NaCl-type yttrium arsenide; r2SCAN; density of electronic states g(E) within roughly 0.2 eV on either side of the Fermi level 0.077 states/eV per atom
monoclinic NbVO$_5$ (niobium vanadium oxide) (space group #8), (010) surface, 7.5 Å thick; RPBE (remark: doubtful: it includes the strain energy of another functional's geometry); E$_{surf}$ 0.28 J m-2
hexagonal niobium diselenide (space group #194), nanosheet, 2 monolayers; PBE+D3(BJ); cleavage energy E$_{cl}$ 0.65 J m-2
rhombohedral Pb2 S1 Se1(11-20) surface (space group #166), 10.6 Å thick; r2SCAN (remark: doubtful: it includes the strain energy of another functional's geometry); E$_{surf}$ 0.51 J m-2
VB (space group Fm-3m), (110) surface, 9.1 Å film; PBE; E$_{surf}$ 3.98 J m-2
tetragonal Fe-Ni compound Fe$_4$Ni (space group #139); EAM (force field); volume per atom 11.4 Å^3/atom
rhombohedral Cd1 Hg1 S1 Se1(11-20) surface (space group #160), 4.2 Å thick; PBEsol; average nearest-neighbour interatomic distance 2.487 Å; height difference between the highest and lowest nuclei in the film 2.691 Å; shortest interatomic distance d$_{min}$ 2.448 Å
monoclinic Ni-In-Bi compound Ni$_3$In$_2$Bi$_2$(001) surface (space group #12), 5.1 Å thick; LDA; density of electronic states g(E) within roughly 0.2 eV on either side of the Fermi level 0.581 states/eV per atom
monoclinic Ni-Al compound Ni$_3$Al$_4$(001) surface (space group #12), 13.6 Å thick; LDA (remark: doubtful: it includes the strain energy of another functional's geometry); E$_{surf}$ 1.71 J m-2
orthorhombic Nb-W compound NbW(100) surface (space group #65), 6.4 Å thick; SevenNet-0 (machine-learned potential); E$_{surf}$ 3.42 J m-2
rutile SnO2 (space group P42/mnm); LDA; calculated smallest valence-to-conduction band gap at the same k-point 0.984 eV [observed: band gap = 3.8 eV (rutile, powder, UV-vis-NIR diffuse reflectance)]
tetragonal zirconium oxide, N$_{O}$ defect, 1-in-16 replacement; PBEsol; average distance from the dopant site to its 2 nearest neighbors 2.132 Å